RbMg2BO3Br2 (#155) was studied in PBEsol, where its static k value equals 4.
Within HSE06, LuSeF (#194) is found to have a calculated bandgap energy of 2.9 eV.
Sn4GePb3 (#25) was studied in PBEsol (remark: without LO-TO splitting), where its top zone-centre optical mode equals 191 cm^-1.
Within r2SCAN, BaSi2 (P4332) (+2.4% biaxial strain in the (001) plane) (remark: without LO-TO splitting) is found to have a top zone-centre optical mode of 340 cm^-1. Measurements on BaSi2 (orthorhombic, Pnma) find a highest zone-centre phonon of 486 cm⁻¹ (film, Raman microscopy).
Within PBEsol, Be3HgTe4 (#215) (biaxially strained by +3% in the (110) plane) is found to have a frequency of the lowest Γ-point optical mode (negative values denote imaginary frequencies) of 51.25 cm^-1.
ZrAuCu4 (#216) was studied in r2SCAN, where its density of states within about 0.2 eV of the Fermi energy equals 0.526 states/eV per atom.
Within PBEsol, Al6TeO12 (#148) is found to have a frequency of the lowest Γ-point optical mode (negative values denote imaginary frequencies) of 227.7 cm^-1.
Within r2SCAN+rVV10, MnCoSe2 (#115) (remark: doubtful: it relaxed to a cell whose proportions differ from the given one's by over 8%) is found to have a formation enthalpy of -0.4 eV atom⁻¹.
2H-InCuO2 was studied in PET-OMAD-S+D3(BJ) (machine-learned potential), where its volume per atom equals 13 Å³/atom. Experiment gives InCuO2 (R-3m) a volume of 13.60 Å³/atom (diffraction).
Within r2SCAN, Ca4NBiTe (#63) is found to have a frequency of the lowest Γ-point optical mode (negative values denote imaginary frequencies) of 64.95 cm^-1, an orientation-averaged phonon thermal conductivity at 300 K of 3.229 W/(m·K) and an average κ_L at 300 K (isotopically pure) of 3.251 W/(m·K).
Within HSE06, MgZn2S3 (#156) is found to have a volume per atom of 21 Å³/atom.
Within MACE-MPA-0 (machine-learned potential), palladium diphosphide (#15) (uniaxial [001] strain of -2.4%) is found to have a strain energy of 8.920 meV/atom and an applied uniaxial stress (σ > 0 for tension) of -6.933 GPa.
HfPtSSe3 (P3m1) was studied in rVV10, where its calculated E_g^dir equals 0.922 eV.
Within PBEsol, hexagonal diamond elemental silicon (#194) (uniaxial [0001] strain of -0.5%) is found to have a volume per atom of 20 Å³/atom. Experimentally, unstrained Si (Fd-3m) has a volume of 20.02 Å³/atom (300 K, diffraction).
Within LDA, Rb2Sb2STeSe2 (P1) is found to have an electron effective mass of 0.37 m0.
Within EV93, InSiP (#160) is found to have a direction-averaged hole mass m_h (harmonic mean) of 0.268 m0.
In3SbTe2 (Immm) (at 0.5 GPa) was studied in r2SCAN+SOC, where its density of states within about 0.2 eV of the Fermi energy equals 0.276 states/eV per atom.
Within GFN1-xTB (tight binding), SnPt3S6Se2 (P3m1) (remark: doubtful: it relaxed to a cell whose proportions differ from the given one's by over 8%) is found to have a volume per atom of 17 Å³/atom.
TeBr3 (Cm) (at 0.5 GPa) was studied in SCAN+rVV10, where its calculated E_g^dir equals 2.273 eV.
Within HSE06, Cs4TeSeS4 (Cm) is found to have a frequency of the lowest Γ-point optical mode (negative values denote imaginary frequencies) of 29.11 cm^-1.
Within PBEsol, La2AgAu3Si4 (#21) is found to have a bulk modulus K of 119 GPa.
SrMg6In2 (#123) was studied in HSE06, where its density of states within about 0.4 eV of the Fermi energy equals 0.355 states/eV per atom and its highest zone-center phonon frequency of the computed cell equals 238.7 cm^-1.
Within PBEsol, ScTiInAl (I4/mmm) (on the lattice of ZrScInAl) is found to have a net magnetization of 0.3 μB/atom.
Within r2SCAN+D3(BJ)-ATM, InGaAl2P3Sb (#8) is found to have a volume per atom of 23 Å³/atom.
MoVTe4 (#187) was studied in r2SCAN+rVV10, where its maximum spin magnetic moment on a single atom equals 1.252 Bohr magnetons.
Cd2Ag3 (#71) was studied in AM05, where its calculated bandgap energy equals 0.0 eV.
Within r2SCAN, Ru2GeO (#160) is found to have a frequency of the lowest Γ-point optical mode (negative values denote imaginary frequencies) of 37.04 cm^-1.
MgTaN2 (#141) was studied in LDA, where its calculated bandgap energy equals 0.0 eV.
HfCoGe2 (#129) was studied in PBEsol+DMFT, where its calculated bandgap energy equals 0.0 eV.
InSb3Se2Te4 (#160) (at the lattice parameters of BiSb3Se2Te4) was studied in rVV10 (remark: without LO-TO splitting), where its top zone-centre optical mode equals 166 cm^-1.
Within LDA, K2AuCuSe2 (#12) (remark: doubtful) is found to have a static k value of 9.
Within HSE06, K2ZnGeCl6 (#146) (biaxially strained by +1.5% in the (10-10) plane) is found to have a calculated bandgap energy of 4.9 eV.